DFT results

| Compound | Space group | Case | Theory | Volume [Å³ per atom] | measured |
|---|---|---|---|---|---|
| Sr2GeO4 | P21/c | - | rigid-ion Morse (force field) | 16 | - |
| Ta2MoCo9 | R3m | - | DFT (PBEsol) | 11 | - |
| Hf2NiCu3AlGa | #156 | - | CHGNet 0.3.0 (machine-learned potential) | 15 | - |
| Ni7Li3 | #12 | - | BEEF-vdW | 11 | - |
| ordered Zr0.5Ti0.5PdCuAl | #115 | +1.5% [001] uniaxial strain | SevenNet-l3i5 (machine-learned potential) | 15 | - |
| C4H5N3O2 | P1 | -1.5% uniaxial strain along [100] | rVV10 | 9 | unstrained C4H5N3O2 (P1): volume = 9.69 Å³/atom (105 K, diffraction) |
| Co2NiCu | #11 | - | PET-OMat-S (machine-learned potential) | 11 | - |
| GeSi5 | #156 | +1.2% [11-20] uniaxial strain | r2SCAN meta-GGA | 21 | - |
| Tl2RhF6 | #225 | - | DFT (PBEsol) | 17 | - |
| Pb2MgSn2Te5 | #166 | - | DFT (PBEsol) | 31 | - |
| CaLa2RhO6 | #148 | -2.25% isotropic strain within the (0001) plane | r2SCAN meta-GGA | 13 | - |
| Fe6GaSn | #187 | - | N12 | 12 | - |